Calculated properties

optB88-vdW predicts that selenium replacing sulfur in manganese sulfide (space group Cmc21, orthorhombic) (1/16 substitution) has a theoretical largest gap near EF of 1.363 eV and a theoretical energy gap between occupied and unoccupied states of 1.363 eV.
PBE0@PBE gives SnGe3S2Se2 (space group Pm) a theoretical largest gap near EF of 2.034 eV and a theoretical energy gap between occupied and unoccupied states of 2.034 eV.
LDA gives phosphorus replacing sulfur (site 1 of 3) in WMoS3Te (space group P3m1, trigonal) (1/12 substitution) (remark: doubtful) a theoretical largest gap near EF of 0.353 eV.
PBE predicts that chlorine replacing selenium (next to 3 Mo) in ordered W0.5Mo0.5Se2 (space group P-6m2, hexagonal) (1-in-16 doping, with -1.6% equibiaxial strain parallel to (0001)) has a theoretical largest gap near EF of 0.600 eV and a theoretical energy gap between occupied and unoccupied states of 0.000 eV. Experiment gives W0.5Mo0.5Se2 (monolayer, P63/mmc) an optical gap of 1.63 eV (monolayer, 12 K, photoluminescence).
PBE+U predicts that Cu substituting for Mg in CdMg2O3 (space group I-4m2) (25% Cu) has a theoretical largest gap near EF of 1.143 eV and a theoretical energy gap between occupied and unoccupied states of 1.143 eV.
HSE06 predicts that Y2Sc3InN6 (space group Cm) has a theoretical largest gap near EF of 1.637 eV and a theoretical energy gap between occupied and unoccupied states of 1.637 eV.
HSEsol predicts that hafnium replacing tin in 2H-tin disulfide (space group P-3m1, trigonal) (1-in-9 doping, with -2.4% equibiaxial strain parallel to (0001)) has a theoretical largest gap near EF of 2.007 eV and a theoretical energy gap between occupied and unoccupied states of 2.007 eV. When undoped SnS2 (berndtite, P-3m1) is measured, the band gap is 2.1 eV.
HSE06@PBE gives CaSeS (space group Cc, monoclinic) a theoretical largest gap near EF of 1.527 eV and a theoretical energy gap between occupied and unoccupied states of 1.527 eV.